LDA predicts that SnZnO2 (P4mm) (under 1.5 GPa pressure) has a CBM effective mass of 0.43 m_e. PBE+U predicts that Na6MnO4 (P6_3mc) has a net magnetization of 0.46 μB per atom. PW91 predicts that Co2Ge (Pnma) (remark: doubtful: it includes the strain energy of another functional's geometry) has an E_form of -0.06 eV/atom. PBE predicts that ordered Cd0.4Zn0.6Se0.8Te0.2 (Imm2) has a calculated smallest direct gap of 0.466 eV. SevenNet-0 (machine-learned potential) predicts that Sc2RuFeO6 (R3) (remark: without LO-TO splitting) has an ω_max(Γ) of 518 1/cm. PBEsol gives Hf2ZrN2 (R-3m) (remark: doubtful: it includes the strain energy of another functional's geometry) an E_form of -1.79 eV/atom. PBE gives Tl2LaLuS4 (C2/m) a calculated band gap of 1.75 eV. SCAN predicts that a 2D sheet of Si (remark: doubtful) has a workfunction of 4.67 eV. vdW-DF-cx predicts that GeSc3SbS7 (P3m1) (remark: doubtful) has a CBM effective mass of 1.42 m_e. GW (G0W0@PBE) predicts that layered hexagonal ScN has a calculated band gap of 1.55 eV. In the lab, ScN (Fm-3m) shows a band gap of 0.9 eV. PET-MAD-S 1.6 (machine-learned potential) predicts that ordered Zr0.5Ti0.5Ta2Si6 (P2) has a G_VRH of 130.3 GPa, a polycrystalline Young's modulus (Hill) of 305.3 GPa, a Poisson's ratio (Hill) of 0.171, a longitudinal sound velocity vl (polycrystalline) of 6.565 km s⁻¹, a polycrystalline shear wave velocity of 4.134 km s⁻¹ and a θD^el of 555.4 K. rev-vdW-DF2 predicts that SnPbSeTe (Pmn21) (at 3 GPa) has a maximum first-shell Sn–neighbour separation r_max of 2.855 Å and a volumetric strain of -8.083 %. Stillinger-Weber (force field) predicts that ordered Cd0.75Zn0.25Se (P3m1) (shear strain of +3% between the [11-20] and [1-100] directions) has an elastic strain energy of 2.450 meV atom⁻¹ and a τ of 0.984 GPa. PBEsol gives RuCo2Ni2Si10 (R3m) (+2.4% biaxial strain in the (0001) plane) a relative change in the (0001) interplanar spacing of -2.077 %. GLLB-SC predicts that a 2D sheet of Mg2H2O3 has a calculated smallest direct gap of 7.655 eV. PBE predicts that NaPb3 (Pm-3m) has a density of states N(E) averaged over approximately EF ± 0.2 eV of 0.503 states/eV per atom. PBE+U gives NaLiFe2F7 (Imma) a net magnetization of 0.09 μB per atom. optB88-vdW predicts that Cu3Au-type PtCu3 (remark: without LO-TO splitting) has an ω_max(Γ) of 221 1/cm. r2SCAN+rVV10 predicts that MoSSe (P-6m2) (+6.75% shear strain between [11-20] and [1-100]) (remark: without LO-TO splitting) has an ω_max(Γ) of 459 1/cm. In experiments on MoSSe (P3m1), the highest zone-centre phonon is 442 cm⁻¹ (film, 1 layer, 10 K, Raman). PBE gives BaCa2Sn3O9 (P4/mmm) (lattice fixed to that of BaSr2Sn3O9) an average distance from each atom to its closest neighbor of 2.221 Å and an avg. NN distance at the Ca site (12 neighbors) of 2.890 Å. PBE predicts that rock salt GdN (-3% (001) biaxial strain) has a net magnetization of 3.50 μB per atom. In experiments on unstrained GdN (Fm-3m), the saturation moment per atom is 3.3 μB (0 K). PBE gives PbSnSSe (Pmm2) a calculated band gap of 0.00 eV. PBEsol gives Hf2Zr3O10 (R-3m) (+3% biaxial strain in the (0001) plane, other dimensions held) an average distance from each atom to its closest neighbor of 2.196 Å, a min. O–1NN distance of 2.174 Å and a maximum first-shell O–neighbour separation r_max of 2.245 Å. PBEsol predicts that wurtzite AlP (P6_3mc) (ε_[11-20] = +2%, uniaxial) has an a-axis length of 3.860 Å, a cell parameter along the c axis of 6.317 Å, a density of 2.330 g/cm³, an average distance from each atom to its closest neighbor of 2.367 Å, a min. P–1NN distance of 2.367 Å and a maximum first-shell P–neighbour separation r_max of 2.380 Å. Experimentally, unstrained AlP (sphalerite, F-43m) has a density of 2.36 g/cm³ (X-ray density).